Simulation summary

With r2SCAN+rVV10, we obtain for LiH₆AsO₆ (P2₁) a volume per atom of 7 Å³ per atom.

Calculations on NaNb2O4 (Pnnm) with r2SCAN+rVV10 yield a volume per atom of 12 Å³ per atom.

With r²SCAN, we obtain for CsAg2In2Sn2 (R-3m) a volume per atom of 30 Å³ per atom.

Calculations on Li2TaSbO6 (P2/c) with r²SCAN yield a volume per atom of 11 Å³ per atom.

Calculations on strontium metavanadate (Cc) (without spin polarization) with r²SCAN yield a volume per atom of 13 Å³ per atom. In experiments on SrV2O6 (Pnma), the volume is 12.49 Å³/atom (diffraction).

With r²SCAN, we obtain for La₂Cu₂Tl (P4/mbm) a volume per atom of 24 Å³ per atom.

With r2SCAN+rVV10, we obtain for Ba2Pt (P-3m1) a volume per atom of 45 Å³ per atom.

With GGA-PBE, we obtain for TlCrICl₂ (I4/m) a volume per atom of 33 Å³ per atom.

With r2SCAN+rVV10, we obtain for copper(I) chloride (P4₂/m) a volume per atom of 19 Å³ per atom. In the lab, CuCl (P63mc) shows a volume of 21.25 Å³/atom (diffraction).

With r²SCAN, we obtain for LaCoSi₂ (Cmcm) a volume per atom of 18 Å³ per atom.

With HSEsol, we obtain for CsBaBr₃ (P2₁/m) a volume per atom of 44 Å³ per atom.

With rev-vdW-DF2, we obtain for SiH3Br (Cmc21) a volume per atom of 17 Å³ per atom.

With r²SCAN, we obtain for Sr₂CdN₂ (I4/mmm) a volume per atom of 20 Å³ per atom.

With r2SCAN+rVV10, we obtain for CsPaS₃ (Pm-3m) a volume per atom of 29 Å³ per atom.

With r²SCAN, we obtain for Y2Co15Ni2 (R-3m) a volume per atom of 13 Å³ per atom.

With r²SCAN, we obtain for Mg2Ga (P-62c) a volume per atom of 20 Å³ per atom. In experiments on Mg2Ga (P-62c), the volume is 20.15 Å³/atom (diffraction).